DFT results

LDA run on Li2N2S3O3 (space group C2), -1% uniaxial strain along [100] finished: volume = 12.5 Å³ per atom
GGA-PBEsol run on Nb2C (space group P-3m1), +0.5% biaxial strain in the (0001) plane finished: volume = 13.9 Å³ per atom
r2SCAN+rVV10 run on TaReS4 (space group P-6m2), at 6 GPa finished: volume = 17.1 Å³ per atom
GGA-PBE run on LiPd2Mg (space group Fm-3m) finished: volume = 14.8 Å³ per atom
SevenNet-l3i5 (machine-learned potential) run on W6FeNi (space group Pm-3) finished: volume = 15.1 Å³ per atom
WC run on ordered Ga0.5Al0.5N (space group P4/mmm), -0.8% biaxial strain in the (001) plane finished: volume = 8.9 Å³ per atom
GGA-PBE run on ordered Sn0.25Si0.75C (space group P3m1), +1% biaxial strain in the (0001) plane finished: volume = 12.1 Å³ per atom
GGA-PBE run on Sn2ZrPd2Ca (space group R3m) finished: volume = 23.6 Å³ per atom
CHGNet 0.3.0 (machine-learned potential) run on Hf2CN (space group R-3m), +2% uniaxial strain along [0001] finished: volume = 12.2 Å³ per atom
PET-OMat-S (machine-learned potential) run on AgCu2Al3 (space group Fmm2), +1.6% biaxial strain in the (001) plane finished: volume = 15.4 Å³ per atom
MEAM (force field) run on L12 Ni3Fe (space group Pm-3m) finished: volume = 11.2 Å³ per atom [experiment: volume = 11.14 Å³/atom (diffraction)]
GGA-PBEsol run on Rh2La3 (space group R-3) finished: volume = 25.3 Å³ per atom